Computed values

Crystal & Space group & Method & Formation energy [eV/atom] & expt. \\
\hline
PoO$_2$ & Fm$\bar{3}$m & r²SCAN+rVV10 & -1.10 & formation enthalpy -60 kcal/mol, or -0.867 eV/atom (298 K) \\
α-Sr$_3$(PO$_4$)$_2$ & R$\bar{3}$m & r²SCAN+rVV10 & -3.23 & formation enthalpy -987.3 kcal/mol (298 K) \\
Sr2P2O7 & C2/c & r²SCAN+rVV10 & -3.06 & - \\
ZnSb$_2$O$_4$ & P4$_2$/mbc & r²SCAN+D4 & -1.51 & - \\
RaAc$_2$Pd$_2$Pt & Cmcm & r²SCAN+rVV10 & -0.83 & - \\
MgNbF6 & R-3 & r2SCAN meta-GGA & -3.47 & - \\
PdTl & Pm-3m & r2SCAN meta-GGA & -0.15 & - \\
perovskite CaHfS$_3$ & - & r2SCAN meta-GGA & -2.04 & - \\
Tm$_3$Cu$_4$Ge$_4$ & Immm & r2SCAN meta-GGA & -0.69 & - \\
KTbF$_4$ & I4$_1$/amd & r2SCAN meta-GGA & -4.01 & - \\
Na$_3$Si$_5$B$_3$O$_{16}$ & P6$_3$ & r2SCAN meta-GGA & -2.77 & - \\
PbS$_2$ & I4/mcm & r²SCAN+rVV10 & -0.42 & - \\
ErOs$_2$ & Fd$\bar{3}$m & r2SCAN meta-GGA & -0.35 & - \\
U$_2$V$_2$O$_{11}$ & C2/m & r²SCAN+rVV10 & -2.82 & - \\
Pd$_2$B & Pnnm & DFT (PBE) & -0.28 & - \\
ThNiSb & Pnma & r2SCAN meta-GGA & -0.85 & - \\
Cr3GeC & Cmcm & r2SCAN meta-GGA & -0.04 & - \\
Li$_4$La$_3$Ge$_4$ & Immm & DFT (PBE) & -0.68 & - \\
AgCl & P6$_3$/mmc & r²SCAN+rVV10 & -0.66 & AgCl (Fm-3m): formation enthalpy -127 kJ/mol (298.15 K) \\
La$_2$LuScO$_6$ & R3 & r2SCAN meta-GGA & -3.70 & - \\
La2Th3N4 & R-3m & r2SCAN meta-GGA & -1.49 & - \\
BaCa3Te4 & R-3m & r²SCAN+rVV10 & -1.95 & - \\
B2 RhAl & Pm-3m & DFT (PBEsol) & -1.09 & formation enthalpy -212.7 kJ/mol, or -1.102 eV/atom (powder, direct synthesis calorimetry) \\
Ba$_2$Ca$_9$Sb$_6$ & P$\bar{3}$1m & DFT (PBE) & -0.90 & - \\